Benchmark for (C10H10N2)(C4O4) (P-1)

Volume
- expt.: 9.64 Å³/atom (180 K, diffraction)
- expt.: 9.91 Å³/atom (293 K, diffraction)
- calculated, r2SCAN+rVV10: 9.1 Å³/atom